DFT results

Calculations on Al12Ba3Se20 (Pmn21, No. 31) with r²SCAN yield a net spin moment of 0.0 μB/atom.
With r²SCAN, we obtain for AlCuLi (P-3m1, No. 164) a B0 of 70 GPa.
Calculations on the (10-11) surface of CeCo3B2 (P6/mmm) with RPBE (remark: on (10−11), next to B, Ce and Co) yield a dissociation barrier of adsorbed N2 (RPBE) of 0.12 eV and an E_ads(dissociated N2, adjacent fragments, RPBE) of -2.23 eV.
With r²SCAN, we obtain for AlNi5Se (P4/mmm, No. 123) a net spin moment of 0.0 μB/atom.
With HSE, we obtain for O7Sn2Ta2 (I-42d, No. 122) a V/N of 14 Å3/atom. Experimentally, O7Sn2Ta2 (Fd-3m) has a volume of 13.08 Å³/atom (diffraction).
Calculations on ZnHPTeO6 (P21) with r2SCAN+D4 yield a net spin moment of 0.0 μB/atom.
With r²SCAN, we obtain for Lu2Pd2In (P4/mbm) an elastic shear modulus of 39 GPa and a Young's modulus E of 104 GPa.
Calculations on the (213) facet of AgN2P (I-42d, No. 122) with r²SCAN (remark: may be polar) yield a surface energy of 1.6 J m-2.